First-principles data

In<sub>2</sub>SeS (space group R3m, no. 160), +1.5% biaxial strain parallel to (0001), zero out-of-plane strain by optB88-vdW → lowest zone-center optical phonon frequency (negative if imaginary) 40.69 cm^-1
zinc-blende CdTe by r2SCAN → CBM effective mass 0.09 m₀; vs lab value: electron mass = 0.093 m_e (cubic)
Ga<sub>2</sub>PAs (space group P3m1, no. 156), [11-20]–[1-100] shear strain: +4.5% by PBEsol+D3 (remark: without LO-TO splitting) → ω<sub>max</sub>(Γ) 365 cm^-1
CuAu-ordered Ga2AsSb (space group P-4m2) by PBEsol → E<sub>f</sub> -0.2 eV atom⁻¹
MnFePd<sub>6</sub> (space group P4/mmm, no. 123), using the MnFeNi<sub>6</sub> cell parameters by PBE → total magnetic moment per atom 1.0 μB/atom
IrAl2 (space group P4/mmm) by PBE → density of states within about 0.4 eV of the Fermi energy 0.329 states/eV per atom
tetragonal PbTiO<sub>3</sub>, uniaxial strain ε = +1.5% along [110] by PBE → average transverse strain -0.812 %
HfMoN2 (space group P-6m2), +2.4% biaxial strain in the (11-20) plane by PET-OMat-S (machine-learned potential) → strain energy 21.53 meV atom⁻¹, half-trace of the in-plane stress tensor (compression negative) 12.86 GPa
La<sub>2</sub>AgPbSi<sub>2</sub> (space group Imm2, no. 44) by optB88-vdW → calculated energy gap 0.0 eV
InY<sub>2</sub>AlN<sub>4</sub> (space group P3m1, no. 156) by CHGNet 0.3.0 (machine-learned potential) → volume 16 A^3/atom
ScInSi<sub>2</sub>O<sub>7</sub> (space group C2, no. 5) by LDA → hole conductivity effective mass (directional harmonic mean) 2.232 m₀
PtNi3Ge4 (space group Pm), on the lattice of PtNi3Si4 by PBEsol → ⟨d<sub>NN</sub>⟩ 2.306 Å, average distance from the Ge site to its first coordination shell 2.453 Å
VSe<sub>2</sub>, two-dimensional structure, using the NbSe<sub>2</sub> cell parameters by PBE (remark: doubtful) → density of states within about 0.2 eV of the Fermi energy 0.479 states/eV per atom, spin polarisation in the vicinity of the Fermi level 57.27 %
W<sub>3</sub>MoTeSe<sub>7</sub> (space group Pm, no. 6), (001) plane strained biaxially by -3% by GFN1-xTB (tight binding) (remark: doubtful: it relaxed to a cell whose proportions differ from the given one's by over 8%) → strain energy 17.38 meV atom⁻¹, half-trace of the in-plane stress tensor (compression negative) -4.847 GPa
B<sub>8</sub>N<sub>7</sub>P (space group Cm, no. 8), uniaxial strain ε = +1.6% along [100] by PBE → strain energy 3.754 meV atom⁻¹, uniaxial stress (tension positive) 11.53 GPa
Pb<sub>2</sub>Hg<sub>3</sub>S<sub>4</sub>Se (space group Imm2, no. 44) by PBEsol → volume 30 A^3/atom
wurtzite GaAs (space group P6<sub>3</sub>mc, no. 186), uniaxial strain ε = +3.6% along [11-20] by PET-OMAD-S (machine-learned potential) → strain energy 8.213 meV atom⁻¹, uniaxial stress (tension positive) 3.183 GPa
TaVSiGe (space group Pmm2) by rSCAN → volume 15 A^3/atom
hexagonal CdS by HSE06 → calculated direct band gap 2.141 eV; vs lab value: band gap = 2.4 eV (bulk)
δ-WN (space group P-6m2, no. 187) by PBEsol → single-crystal elastic constant C13 283.7 GPa, single-crystal elastic constant C33 752.5 GPa, single-crystal elastic constant C44 127.5 GPa
Si<sub>2</sub>O<sub>3</sub>H<sub>2</sub> (space group R-3, no. 148), under uniaxial strain of +2.4% in the [0001] direction, other dimensions fixed by r2SCAN+D3(BJ) (remark: doubtful) → hole conductivity effective mass (directional harmonic mean) 6.513 m₀
RbKPtI6 (space group F-43m), +0.75% uniaxial strain along [111] by HSE06@PBE → calculated energy gap 1.0 eV
In<sub>3</sub>AlN<sub>4</sub> (space group Pc, no. 7), (001) plane strained biaxially by +1% by PBEsol → volume 14 A^3/atom
V<sub>2</sub>TaNbO<sub>8</sub> (space group C222, no. 21), (001) plane strained biaxially by -3% by PBE (remark: doubtful) → density of states within about 0.4 eV of the Fermi energy 0.493 states/eV per atom, spin polarisation in the vicinity of the Fermi level 88.92 %
KPdIn (space group F-43m, no. 216), under 4.5 GPa by PBE → a 6.763 Å, D<sub>calc</sub> 5.591 g/cm3, ⟨d<sub>NN</sub>⟩ 2.928 Å, minimum first-shell distance around In 2.928 Å, longest In–X distance (X = first-shell neighbor) 2.928 Å, (V − V<sub>0</sub>)/V<sub>0</sub> -11.03 %
W<sub>2</sub>Mo<sub>2</sub>S<sub>7</sub>Se (space group P3m1, no. 156), under 1 GPa by rev-vdW-DF2 → volume 18 A^3/atom
Al<sub>3</sub>Ta<sub>3</sub>N<sub>8</sub> (space group Pm, no. 6), (001) plane strained biaxially by -1.5% by PBEsol → volume 13 A^3/atom
MoSe<sub>2</sub>, two-dimensional structure, +1% in-plane biaxial strain by CHGNet 0.3.0 (machine-learned potential) → lowest zone-center optical phonon frequency (negative if imaginary) 117.1 cm^-1
Zr<sub>4</sub>C<sub>3</sub>N (space group Pm-3m, no. 221) by r2SCAN → volume 13 A^3/atom
α-quartz SiO<sub>2</sub>, (0001) plane strained biaxially by -0.75% by rigid-ion Morse (force field) → volume 13 A^3/atom; vs lab value: unstrained SiO2 (P3221): volume = 13.03 Å³/atom (diffraction)
ThTc<sub>2</sub>Si<sub>2</sub> (space group I4/mmm, no. 139) by SevenNet-l3i5 (machine-learned potential) → lowest zone-center optical phonon frequency (negative if imaginary) 56.84 cm^-1
SrFe<sub>2</sub>SnO<sub>6</sub> (space group P4/mmm, no. 123) by r2SCAN → total magnetic moment per atom 0.8 μB/atom